Calculated properties

Formula & Space group & System & Functional & Cell volume per atom [Å³ per atom] & experiment \\
\hline
rock-salt ScN & Fm-3m & - & PBE & 11.5 & volume = 11.46 Å³/atom (diffraction) \\
Cd$_{4}$S$_{2}$TeSe & Pmm2 & Pm order with 62% unlike pairs & SevenNet-0 (machine-learned potential) & 29.4 & - \\
CuAu-type MgIn & - & - & PBE & 23.5 & volume = 23.03 Å³/atom (diffraction) \\
Mg$_{2}$CdZnSe$_{4}$ (magnesium cadmium zinc selenide) & P4/mmm & -1.5% biaxial strain in the (110) plane & SevenNet-0 (machine-learned potential) & 21.1 & - \\
1T-HfSe2 & P-3m1 & +3% biaxial strain in the (0001) plane & optB88-vdW & 26.6 & - \\
NbTaN$_{2}$ (niobium tantalum nitride) & P-3m1 & - & PET-OMat-S (machine-learned potential) & 11.0 & - \\
YNbO$_{4}$ (yttrium niobium oxide) & P2/c & started as Pc & SevenNet-0 (machine-learned potential) & 12.7 & YNbO4 (C2/c): volume = 12.36 Å³/atom (diffraction) \\
Y-Hg compound YHg & Pm-3m & -1% biaxial strain in the (001) plane & PBEsol & 24.5 & unstrained YHg (Pm-3m): volume = 24.92 Å³/atom (diffraction) \\
MgZnSSe & P3m1 & +0.8% uniaxial strain along [0001] & PBEsol & 22.6 & - \\
Hg-Cd compound Hg$_{3}$Cd & P6$_{3}$/mmc & - & PET-OMAD-S (machine-learned potential) & 22.5 & - \\
ZnO (zinc oxide) & - & - & PET-OMAD-S (machine-learned potential) & 11.8 & volume = 11.90 Å³/atom (293 K, diffraction) \\
LaNi2B2C & I4/mmm & - & rSCAN & 11.6 & - \\
Ge$_{3}$Si$_{5}$ & Cm & - & GFN1-xTB (tight binding) & 22.9 & - \\
delta-MoN & P6$_{3}$mc & -1% uniaxial strain along [0001] & MACE-MPA-0 (machine-learned potential) & 9.9 & unstrained MoN (P63mc): volume = 10.01 Å³/atom (diffraction) \\
cubic Ag$_{2}$O & Pn-3m & +1.6% biaxial strain in the (001) plane & PBEsol & 17.3 & unstrained Ag2O (Pn-3m): volume = 17.50 Å³/atom (diffraction) \\
InGaN2 & R-3m & - & PBEsol & 11.0 & - \\
zinc-blende AlP & F-43m & - & r2SCAN & 20.5 & - \\
tetragonal SrBi$_{2}$Ta$_{2}$O$_{9}$ & - & at 2 GPa & PET-OMat-S (machine-learned potential) & 13.6 & SrBi2Ta2O9 (I4/mmm) at ambient pressure: volume = 13.85 Å³/atom (diffraction) \\
RbNaGeF$_{6}$ & P3m1 & - & SevenNet-l3i5 (machine-learned potential) & 17.0 & - \\
CaLa$_{2}$ZrO$_{6}$ (calcium lanthanum zirconium oxide) & P2$_{1}$/c & - & PBEsol & 14.3 & - \\
ScNbO4 & Cmmm & - & r2SCAN & 11.9 & - \\
ZrV$_{2}$N$_{3}$ (zirconium vanadium nitride) & I4/mmm & - & SevenNet-0 (machine-learned potential) & 10.1 & - \\
LiNiAl2 & Fm-3m & - & WC & 12.5 & - \\
Ge$_{3}$SiO$_{8}$ & Cc & - & LDA & 8.7 & - \\
BaCaTi$_{2}$O$_{6}$ (barium calcium titanium oxide) & Fm-3m & - & PET-OMAD-S+D3(BJ) (machine-learned potential) & 11.7 & - \\
Sc-Ta-Ga compound ScTaGa$_{2}$ & Pmmm & - & MACE-MPA-0 (machine-learned potential) & 17.3 & - \\
SnC & P63mc & -1.6% uniaxial strain along [1-100] & PBE & 16.3 & - \\
RuPdGe (ruthenium palladium germanide) & P4/nmm & - & PET-OMat-S (machine-learned potential) & 15.5 & - \\
NaCl-type YAs & - & - & PBE+SOC & 24.7 & volume = 24.21 Å³/atom (diffraction) \\
Ti$_{2}$GeSi$_{3}$ & C222 & - & PBE & 14.7 & - \\
TiV$_{2}$NbO$_{8}$ (titanium vanadium niobium oxide) & Pmmm & -1.6% uniaxial strain along [100] & PBE & 10.7 & - \\
PbGe$_{2}$Si$_{7}$ & R3m & - & GFN1-xTB (tight binding) & 24.1 & - \\